When InAlSb₂ in P4̄m2 is calculated with PBE, the mean atomic volume is 33 Å³ per atom.

When In₃AlAs₄ in R3m is calculated with PBE, the mean atomic volume is 28 Å³ per atom.

We ran r2SCAN on TiSnSe₄ in Cmmm and found that its mean atomic volume is 25 Å³ per atom.

We ran non-SCC DFTB (tight binding) on alpha-cristobalite SiO₂ in P4₁2₁2 (biaxially strained by -1.2% in the (001) plane) and found that its mean atomic volume is 13 Å³ per atom. Experimentally, unstrained SiO2 (P41212) has a volume of 14.11 Å³/atom (10 K, diffraction).

When CdZnSeTe in R3m is calculated with Stillinger-Weber (force field), the mean atomic volume is 28 Å³ per atom.

We ran GFN1-xTB (tight binding) on Al₅PAs₄ in R3m (biaxially strained by -0.5% in the (0001) plane) and found that its mean atomic volume is 21 Å³ per atom.

When In₄As₃Sb in Pc is calculated with PBEsol, the mean atomic volume is 30 Å³ per atom.

We ran PBEsol on Ga₂AlSbAs₂ in P3m1 and found that its mean atomic volume is 25 Å³ per atom.

We ran WC on Ba2ZrTiO6 in P4/mmm (+2% uniaxial strain along [110]) and found that its mean atomic volume is 14 Å³ per atom.

When Mg₂SiO₄ in Fd3̄m (biaxially strained by -2% in the (001) plane) is calculated with rigid-ion Morse (force field), the mean atomic volume is 9 Å³ per atom. In experiments on unstrained Mg2SiO4 (Fd-3m), the volume is 9.36 Å³/atom (diffraction).

We ran LDA on K₂PdC₂ in P3̄m1 and found that its mean atomic volume is 22 Å³ per atom.

We ran rigid-ion Morse (force field) on Ba₂SrZr₃O₉ in Amm2 (remark: doubtful) and found that its mean atomic volume is 15 Å³ per atom.

When TiWO₅ in Pm (under 5 GPa pressure) is calculated with r2SCAN, the mean atomic volume is 12 Å³ per atom.

When Pt in Fm-3m is calculated with LDA, the mean atomic volume is 15 Å³ per atom. In experiments on it, the volume is 15.08 Å³/atom (diffraction).

When WMoO6 in P4mm is calculated with LDA, the mean atomic volume is 14 Å³ per atom.

We ran LDA on In₂GaAs₃ in I4̄m2 and found that its mean atomic volume is 26 Å³ per atom.

We ran PET-OMAD-S (machine-learned potential) on Sn₆SeTe₅ in P2/m and found that its mean atomic volume is 30 Å³ per atom.

We ran r2SCAN on TiMoC in P3m1 and found that its mean atomic volume is 13 Å³ per atom.

When Fe3Ni3O8 in Imm2 is calculated with MACE-MPA-0 (machine-learned potential), the mean atomic volume is 11 Å³ per atom.

We ran PBE on NbSi₂C₃ in P3m1 (biaxially strained by -1.2% in the (112̄0) plane) and found that its mean atomic volume is 12 Å³ per atom.

We ran PET-OMat-S (machine-learned potential) on B2 NiMn (biaxially strained by -2% in the (001) plane) and found that its mean atomic volume is 12 Å³ per atom. As measured, unstrained NiMn (Pm-3m) has a volume of 13.23 Å³/atom (diffraction).

We ran SevenNet-0 (machine-learned potential) on alpha-LiAlO2 in R-3m and found that its mean atomic volume is 8 Å³ per atom. As measured, LiAlO2 (P41212) has a volume of 10.43 Å³/atom (345 K, diffraction).

We ran r2SCAN on NaCrO2 in C2/m and found that its mean atomic volume is 10 Å³ per atom.

We ran PBEsol on γ-Ge3N4 in Fd-3m and found that its mean atomic volume is 10 Å³ per atom.

When Bi₄AsTe₄I in C2/m (biaxially strained by +3% in the (100) plane) is calculated with PBE+D3(BJ), the mean atomic volume is 34 Å³ per atom.

When ZnSnN₂ in R3m (biaxially strained by -1% in the (0001) plane) is calculated with PET-OMAD-S (machine-learned potential), the mean atomic volume is 13 Å³ per atom.

When Ga₃Al₂N₂As₃ in Imm2 is calculated with PET-MAD-S 1.6 (machine-learned potential), the mean atomic volume is 17 Å³ per atom.

We ran PET-OMat-S (machine-learned potential) on MgCoO₃ in Pm3̄m and found that its mean atomic volume is 10 Å³ per atom.

We ran Stillinger-Weber (force field) on Cd₄HgSe₅ in I4̄ and found that its mean atomic volume is 28 Å³ per atom.

When CuSe in P6₃mc is calculated with PET-OMAD-S (machine-learned potential), the mean atomic volume is 20 Å³ per atom. When CuSe (P63/mmc) is measured, the volume is 19.31 Å³/atom (diffraction).

We ran rigid-ion Morse (force field) on SrAl₂ZrO₆ in R32 (under 4 GPa pressure) and found that its mean atomic volume is 10 Å³ per atom.

When SnWO₅ in Pmn2₁ (biaxially strained by -3% in the (010) plane) is calculated with r2SCAN, the mean atomic volume is 13 Å³ per atom.